Computed values

Ti8Nb [I4/mmm, tetragonal] by DFT (r2SCAN) → C11 176 GPa, C12 67.3 GPa, C13 111 GPa, C33 131 GPa, C44 64.6 GPa, C66 13.2 GPa
NbFeIrGa [F-43m] by DFT (r2SCAN) → ε_2^inter(0.5 eV) 56, ε_2^inter(0.75 eV) 30, ε_2^inter(1 eV) 23, ε_2^inter(1.25 eV) 23, ε_2^inter(1.5 eV) 24, ε_2^inter(2 eV) 24
Ta2AuAl3 [P63/mmc] by DFT (r2SCAN) → average partial charge on tantalum by Bader partitioning 0.37 e, average partial charge on gold by Bader partitioning -3.18 e
Hf3Mo2Ga3 [P63/mcm, hexagonal] by DFT (r2SCAN) → Hf 5d contribution to N(E_F) in states per eV per Hf atom 0.38, Mo 4d contribution to N(E_F) in states per eV per Mo atom 0.67, Ga 4s contribution to N(E_F) in states per eV per Ga atom 0.013, Ga 4p contribution to N(E_F) in states per eV per Ga atom 0.087
Mg3ZnIn3 [Cmmm] by DFT (r2SCAN) → λ at the reflectance dip 500 nm, R at the reflectance dip 72 %
ScCoIn5 [P4/mmm, tetragonal] by DFT (r2SCAN) → mean Bader atomic volume of scandium 12.9 Å³, mean Bader atomic volume of cobalt 15.4 Å³, mean Bader atomic volume of indium 23.6 Å³
SrAg5Ga2 [Immm] by DFT (r2SCAN) → real permittivity ε′ at 633 nm -15, dielectric loss factor ε″ at 633 nm wavelength 13
KW2O5(AsO4) [P212121, orthorhombic] by DFT (r2SCAN) → average volume per atom 14.9 Å3/atom; vs experimental value: volume = 14.65 Å³/atom (293 K, diffraction)